DFT results

When ordered ZnSe0.5Te0.5 in Pm, no. 6 (-0.75% biaxial strain parallel to (001)) is calculated with DFT (r2SCAN), the unit-cell edge length a is 7.150 angstrom, the b-axis length is 4.142 angstrom, the unit cell dimension c is 10.23 angstrom, the volumetric mass density is 5.545 g/cc, the mean nearest-neighbour (NN) spacing is 2.496 angstrom and the distance from tellurium to the closest atom in its first coordination shell is 2.600 angstrom. We ran MACE-MPA-0 (machine-learned potential) on ordered Ba0.5Sr0.5TiO3 in Fm-3m, no. 225 (+1.2% biaxial strain parallel to (001)) and found that its E_strained − E_unstrained is 3.591 meV per atom and its direction-averaged in-plane stress σ_ip (positive for tension) is 3.686 GPa. When GaB3N2P2 in Imm2 (-0.8% biaxial strain in the (010) plane) is calculated with MACE-MPA-0+D3(BJ) (machine-learned potential) (remark: doubtful: it relaxed to a cell whose proportions differ from the given one's by over 8%), the E_strained − E_unstrained is 1.150 meV per atom and the direction-averaged in-plane stress σ_ip (positive for tension) is -1.583 GPa. When NaHgSc2Te4 in P4/mmm is calculated with AM05, the lowest zone-center optical phonon frequency (negative if imaginary) is -36.81 1/cm. When Mn3Pd in Pmm2 is calculated with PET-OMat-S (machine-learned potential), the mean atomic volume is 12.3 A^3/atom. We ran MS2 on Sn5MgO6 in P4mm, no. 99 (+1.6% biaxial strain parallel to (001)) and found that its CBM effective mass is 0.35 m₀. We ran WC on VTaN2 in P4/mmm, no. 123 and found that its electronic DOS in a window of about ±0.2 eV centered on the Fermi energy is 0.725 states/eV per atom and its average electron speed at the Fermi level is 4.918 10⁵ m/s. When an ultrathin sheet of HfSTe is calculated with DFT (PBEsol) (remark: doubtful), the electronic DOS in a window of about ±0.2 eV centered on the Fermi energy is 0.230 states/eV per atom. When Cu2InGaO4 in P2/m is calculated with DFT (PBEsol) (remark: without LO-TO splitting), the highest optical phonon frequency at Γ is 679 1/cm. When AlGa2In3As6 in C2, no. 5 is calculated with DFT (PBEsol), the unit-cell edge length a is 13.17 angstrom, the b-axis length is 5.860 angstrom, the unit cell dimension c is 8.315 angstrom, the volumetric mass density is 5.249 g/cc, the mean nearest-neighbour (NN) spacing is 2.510 angstrom and the β (conventional cell) is 108.7 deg. We ran DFT (PBE) on NiS in Fm-3m and found that its volumetric mass density is 5.689 g/cc, its mean nearest-neighbour (NN) spacing is 2.366 angstrom, its unit-cell edge length a is 4.732 angstrom and its minimum distance from Ni to any other atom is 2.366 angstrom. In the lab, NiS (millerite, R3m) shows a density of 5.374 g/cm³ (from unit cell). When ZnHg2Te3 in C2, no. 5 (under uniaxial strain of +1% in the [001] direction, other dimensions fixed) is calculated with DFT (PBEsol), the mean nearest-neighbour (NN) spacing is 2.690 angstrom, the distance from mercury to the closest atom in its first coordination shell is 2.732 angstrom and the d_max from Hg to its first coordination shell is 2.740 angstrom. When AlN in Fm-3m, no. 225 (+1.6% biaxial strain parallel to (111)) is calculated with PBE+D4, the calculated band gap E_g is 4.18 eV. Experimentally, unstrained AlN (P63mc) has a band gap of 6.02 eV. When ordered PbS0.25Se0.75 in Pmm2, no. 25 is calculated with DFT (PBE) (remark: doubtful: the gap is so narrow that the bands may be inverted), the m_h* (harmonic average over directions) is 0.118 m₀. When BiKTe2 in R-3m, no. 166 (+1.6% biaxial strain parallel to (0001)) is calculated with DFT (PBE), the CBM effective mass is 0.15 m₀. We ran DFT (LDA) on simple cubic Sn and found that its mean atomic volume is 27.0 A^3/atom. Experimentally, Sn (I41/amd) has a volume of 27.05 Å³/atom (diffraction).